DFT results

HSE06@PBE gives AlB5N6 (space group R3) (P = 6 GPa) a computed band gap of 6.6 eV. PBE gives CuIn4GaS8 (space group F-43m) (+2% biaxial strain in the (111) plane, other dimensions held) a mean distance to the nearest neighbour of 2.465 Å, a shortest distance from Cu to its first shell of neighbours of 2.368 Å and a longest distance from Cu to its first shell of neighbours of 2.397 Å. r2SCAN predicts that LaYAl2O6 (space group I-42m) has a mean electron effective mass of 0.62 m_e. HSE06@PBE predicts that β-diantimony tetroxide (-3% [100] uniaxial strain) (remark: doubtful: the step to a band edge, which was taken from another method's bands, may not hold here) has a computed smallest direct gap of 3.658 eV. As measured, unstrained SbO2 (Pna21) has a band gap of 3.26 eV (powder, UV-vis absorption at room temperature). r2SCAN predicts that pyrite cobalt disulfide has a density of 4.848 g/cm³, a mean distance to the nearest neighbour of 2.166 Å, a lattice constant a of 5.524 Å and a mean distance from the Co site to its 6 nearest neighbours of 2.321 Å. Experimentally, CoS2 (Pa-3) has a density of 4.8213 g/cm³ (cattierite, X-ray density) and a = 5.53 Å (cP12). PBE predicts that Cs3RbCl4 (space group Cmmm) has a lowest optical phonon at the zone centre (negative if imaginary) of 26.52 cm⁻¹. PBE predicts that SnWO5 (space group Pmn2_1) (-3% biaxial strain parallel to (001)) has a mean electron effective mass of 0.44 m_e. rVV10+U predicts that PZT 50/50 (Pb2ZrTiO6) (space group Pmm2) has an elastic Debye temperature of 290.1 K. PBEsol gives GaInN2 (space group R-3m) (-1.2% biaxial strain parallel to (0001)) an energy relative to the unstrained cell of 4.756 meV/atom and a mean in-plane stress, positive in tension of -5.722 GPa. PBE predicts that TaNbN2 (space group P-3m1) (+1.2% biaxial strain parallel to (0001)) has a computed band gap of 0.0 eV. PET-MAD-S 1.6 (machine-learned potential) predicts that In4AlN2As3 (space group C2) has an elastic Debye temperature of 316.9 K. r2SCAN+rVV10 gives W4Se5Te3 (space group Cm) (remark: doubtful: it includes the strain energy of another functional's geometry) a formation energy of -0.4 eV/atom. LAK predicts that a freestanding sheet of Sb2SeTe2 (biaxially strained in plane by -3%) (remark: doubtful) has an electron affinity of 3.5 eV. PBEsol predicts that Ti2CN (space group P4/mmm) (-0.8% [100] uniaxial strain) has a lowest optical phonon at the zone centre (negative if imaginary) of 297.8 cm⁻¹. PBEsol gives sodium ferrite (NaFeO2) (space group C2/m) a lattice constant a of 5.312 Å, a lattice constant b of 2.972 Å, a lattice constant c of 5.608 Å, a density of 4.388 g/cm³, a mean distance to the nearest neighbour of 2.102 Å and a β of the conventional cell of 108.6 °. In experiments on NaFeO2 (phase not stated), the density is 4.05 g/cm³. PBE+D3(BJ) gives SiC3 (space group Pmm2) (P = 4 GPa) a volume of 11 Å³/atom. RPBE predicts that LiAgF2 (space group R-3m) (-3% uniaxial strain along [1-100]) has an energy relative to the unstrained cell of 1.281 meV/atom and a uniaxial stress, positive in tension of -1.436 GPa. rev-vdW-DF2 predicts that CuSnO2 (space group P4mm) (+3% (001) biaxial strain, out-of-plane dimension fixed) has an energy relative to the unstrained cell of 19.02 meV/atom and a mean in-plane stress, positive in tension of 6.234 GPa. PBE gives SnSi4C5 (space group P3m1) a computed smallest direct gap of 2.208 eV. PBEsol predicts that YNi2Si2 (space group I4/mmm) (with the lattice vectors of YPd2Si2) has a resistivity times mean free path, ρλ (along c) of 10.57 10⁻¹⁶ Ω m². GFN1-xTB (tight binding) predicts that GeSi5 (space group C2/m) (+2% [010] uniaxial strain) has an energy relative to the unstrained cell of 3.216 meV/atom and a uniaxial stress, positive in tension of 2.264 GPa. r2SCAN+rVV10 predicts that BC8 silicon (remark: doubtful) has a Vickers hardness (empirical estimate) of 11.04 GPa, a longitudinal speed of sound in a polycrystal of 8.661 km/s, a transverse speed of sound in a polycrystal of 5.350 km/s and an elastic Debye temperature of 667.1 K. When it is measured, the Debye temperature is 517 K (polycrystal, calorimetric, low-temperature heat capacity). When Si (Fd-3m) is measured, the microindentation hardness is 1150 kgf/mm², the longitudinal speed of sound is 8.95 km/s (298 K, isotropic average from elastic moduli) and the transverse speed of sound is 5.33 km/s. GFN1-xTB (tight binding) gives NaCl-type copper(I) bromide a computed smallest direct gap of 1.854 eV. When CuBr (cubic, F-43m) is measured, the band gap is 2.94 eV (293 K). PBE predicts that Si2GeSn (space group R3m) (+3% biaxial strain in the (10-10) plane, other dimensions held) has a mean distance to the nearest neighbour of 2.520 Å, a shortest distance from Ge to its first shell of neighbours of 2.478 Å and a longest distance from Ge to its first shell of neighbours of 2.639 Å.